Calculated properties

When tetragonal CuAg3Co3Rh [P-4m2, tetragonal] is calculated with PBEsol+SOC, the density of electronic states g(E) within roughly 0.2 eV on either side of the Fermi level is 1.094 states/eV per atom, the max. atomic spin moment m_s is 1.777 μB and the highest atom-resolved orbital moment m_L in absolute value is 0.110 μB.
When monoclinic WMgO4 is calculated with r²SCAN+rVV10, the average volume per atom is 10.8 A^3/atom. In the lab, it shows a volume of 10.98 Å³/atom (diffraction).
We ran r2SCAN meta-GGA on cubic Pt3PdSi8 [Pm-3m, cubic] and found that its reflectivity at 589 nm is 35.05 %, its Im(ñ) at 589 nm is 1.224 and its Im(ñ) at 193 nm is 1.864.
We ran r2SCAN meta-GGA on tetragonal GaIn4Sb4As [I-4m2, tetragonal] (remark: without LO-TO splitting) and found that its maximum zone-center phonon frequency (no LO-TO splitting) is 206 cm-1.
We ran r²SCAN-L on tetragonal PbAg2BeSe4 [I-4, tetragonal] (remark: doubtful: it includes the strain energy of another functional's geometry) and found that its formation energy per atom is -0.34 eV atom⁻¹.
When trigonal Ni12Zr2Si7 [P-3, trigonal] is calculated with DFT (PBEsol), the density of electronic states g(E) within roughly 0.4 eV on either side of the Fermi level is 0.529 states/eV per atom.
We ran mBEEF on tetragonal Mo2NbO6 [P4_2/mnm, tetragonal] (remark: doubtful: it includes the strain energy of another functional's geometry) and found that its formation energy per atom is -2.26 eV atom⁻¹.
When orthorhombic AlGa2BiN4 [Fmm2, orthorhombic] is calculated with r²SCAN-L (remark: doubtful: it includes the strain energy of another functional's geometry), the energy difference ΔE with respect to the I-4 ordered configuration is -7.055 meV per atom.
We ran r²SCAN+rVV10 on V3Cr3Ge2 [R32] and found that its density of electronic states g(E) within roughly 0.2 eV on either side of the Fermi level is 0.462 states/eV per atom.
When tetragonal Au9MnTa2 [P4/mmm, tetragonal] is calculated with PET-OMat-S (machine-learned potential), the formation energy per atom is 0.14 eV atom⁻¹.
We ran MS2 on trigonal GaB2NAs2 [P3m1, trigonal] and found that its calculated minimum direct energy gap is 0.290 eV.
We ran HSE06 hybrid DFT on Rh5Al3 [Cmmm] (-1% biaxial strain in the (010) plane) and found that its average volume per atom is 13.2 A^3/atom.
When orthorhombic Co3Pt [Imm2, orthorhombic] is calculated with DFT-LDA, the frequency of the lowest Γ-point optical mode (negative values denote imaginary frequencies) is 135.6 cm-1.
We ran PBEsol+D3(BJ) on orthorhombic CO2 [Pnma, orthorhombic] (at 3 GPa) and found that its average volume per atom is 11.6 A^3/atom. In experiments on CO2 (Pa-3) at ambient pressure, the volume is 14.82 Å³/atom (150 K, diffraction).
We ran rev-vdW-DF2 on trigonal PtSn2ZrS8 [P3m1, trigonal] (+3% uniaxial strain along [1-100]) and found that its average volume per atom is 21.9 A^3/atom.
We ran RPA@r²SCAN on cubic HgKF3 [Pm-3m, cubic] and found that its formation energy per atom is -2.03 eV atom⁻¹.
We ran DFT (PBEsol) on monoclinic Cr2Sc2CSi2 [C2/m, monoclinic] (at 16 GPa) and found that its density of electronic states g(E) within roughly 0.2 eV on either side of the Fermi level is 0.352 states/eV per atom.
We ran optB86b-vdW on Ce2AsCl2I [P4mm] (+3% uniaxial strain along [001], other dimensions held) and found that its density of electronic states g(E) within roughly 0.2 eV on either side of the Fermi level is 2.428 states/eV per atom, its spin polarization ratio near the Fermi energy is 96.43 % and its max. atomic spin moment m_s is 1.036 μB.
We ran DFT-LDA on triclinic C4H4TlI3N2 [P-1, triclinic] (remark: doubtful) and found that its electron effective mass m* is 1.86 m0.
We ran PBE0-1/3 on tetragonal Cd4SSe2Te [P-4m2, tetragonal] (+0.5% uniaxial strain along [001]) and found that its calculated minimum direct energy gap is 2.582 eV.
We ran DFT (PBEsol) on trigonal In4NP2Sb [P3m1, trigonal] (P3m1 order with 30% unlike pairs) and found that its calculated E_g is 0.00 eV.
When LaRu2AsP [I4mm] is calculated with DFT (PBEsol), the formation energy per atom is -0.94 eV atom⁻¹.
When NaInO2 [R-3m] is calculated with HSE06@PBE, the calculated minimum direct energy gap is 3.567 eV. Measurements on NaInO2 (R-3m) find a band gap of 3.9 eV (powder).
When tetragonal GaNi5P [P4/mmm, tetragonal] is calculated with MACE-MPA-0 (machine-learned potential) (remark: without LO-TO splitting), the maximum zone-center phonon frequency (no LO-TO splitting) is 379 cm-1.
We ran DFT (PBEsol) on cubic CaVO3 [Pm-3m] (remark: doubtful) and found that its magnetization M is 0.05 μB per atom.
When rhombohedral PtSrBr6 [R-3, rhombohedral] is calculated with DFT (PBEsol), the electron effective mass m* is 1.66 m0.
When triclinic Ta6NbZr3Si8 [P1, triclinic] is calculated with MACE-MPA-0 (machine-learned potential), the bulk modulus K is 193 GPa.
We ran DFT (PBEsol) on AgCrTeF2 [P4/mmm] (spins parallel) and found that its average volume per atom is 17.5 A^3/atom.
When rhombohedral TcKCl6 [R-3m, rhombohedral] (+1.12% shear strain between [1-100] and [11-20]) is calculated with r2SCAN meta-GGA, the density of electronic states g(E) within roughly 0.2 eV on either side of the Fermi level is 1.373 states/eV per atom, the energy difference ΔE with respect to the unstrained lattice is 0.020 meV per atom and the τ is 0.025 GPa.
We ran DFT (PBEsol) on cubic CoFeVTi [F-43m, cubic] (+1.6% biaxial strain in the (001) plane, other dimensions held) and found that its magnetization M is 0.43 μB per atom.
When orthorhombic V2ZrC [Cmcm, orthorhombic] (+2.4% biaxial strain in the (010) plane, other dimensions held) is calculated with DFT (PBEsol), the calculated E_g is 0.00 eV.
When orthorhombic SiGe3 [Imm2, orthorhombic] is calculated with rev-vdW-DF2, the average volume per atom is 22.5 A^3/atom.